Computed values

crystal; space group; case; method; remark; volume [Å³ per atom]; measured
ZnPtZr; Cmcm, No. 63; -; rMS-RPBEl; -; 17.4; -
SrCO3; R3m, No. 160; [0001] axis strained uniaxially by +0.75%; r2SCAN; -; 12.9; unstrained SrCO3 (Pnma): volume = 12.95 Å³/atom (diffraction)
GaInNa2Se4; I-4, No. 82; -; LDA; -; 27.3; -
Zn3PdBa; I4mm, No. 107; -; r2SCAN; -; 21.4; -
MgAu3B; Pm-3m; -; LAK; -; 17.5; -
AlInP2; I-42d, No. 122; (001) plane strained biaxially by -1.5%; PET-OMat-S (machine-learned potential); -; 23.0; -
Mn2V3TaTi4; Amm2, No. 38; -; r2SCAN; -; 14.5; -
Ta3Nb; P4/mmm, No. 123; -; LDA; -; 17.2; -
Sn3Cd2O8; C2/m, No. 12; at 6 GPa; LDA; -; 12.7; -
Al4InN5; R-3m, No. 166; at 8 GPa; r2SCAN; -; 8.8; -
AgTa2Br12; P-1, No. 2; -; LDA; -; 26.9; -
GaAl2InAs2Sb2; Pm, No. 6; (010) plane strained biaxially by +1.5%; HISS+SOC; -; 27.4; -
Al2B4As5P; Cm, No. 8; -; r2SCAN+rVV10; -; 16.1; -
NbTiMo4; P3m1; -; r2SCAN; -; 15.9; -
PdCu2Ti; P4/mmm, No. 123; -; MS1; -; 13.6; -
Rh4As4Te3S; Cm; -; r2SCAN+D3(BJ)-ATM; -; 19.5; -
tetra-auricupride (CuAu); -; -; AM05; -; 14.2; volume = 14.39 Å³/atom (diffraction)
CrGe4; Im-3m, No. 229; -; HSE06; -; 18.7; -
BaSrTa2N2O4; I4mm; -; SevenNet-0 (machine-learned potential); -; 14.0; -
TaNaN2; R-3m, No. 166; -; PBEsol; -; 11.8; -
Rh; -; -; GFN1-xTB (tight binding); -; 14.2; volume = 13.75 Å³/atom (diffraction)
ScLuAsTe; R3m, No. 160; -; PBEsol; -; 23.2; -
chalcopyrite-type ZnGeP2; -; (110) plane strained biaxially by -0.5%; HSEsol+SOC; -; 19.5; unstrained ZnGeP2 (I-42d): volume = 20.05 Å³/atom (diffraction)
AlInMgO4; Imma, No. 74; -; r2SCAN+D3(BJ)-ATM; -; 11.1; -
Zn2CaO3; P63mc, No. 186; -; PBEsol; -; 13.4; -
GeRu2O6; P-31m, No. 162; -; HSE06; doubtful; 9.8; -
Ni10PtFe; C2/m, No. 12; -; HISS; -; 11.8; -
Y2S2Se; Immm, No. 71; -; BEEF-vdW; -; 28.0; -
AlCuRuPt; P42/mmc, No. 131; -; optPBE-vdW; -; 13.8; -
SbGa2NAs2; Imm2, No. 44; -; r2SCAN; -; 20.8; -
KFr2IBr2; C2/m, No. 12; -; PBEsol; -; 47.1; -
RbSrMg4; F-43m; -; r2SCAN; -; 33.7; -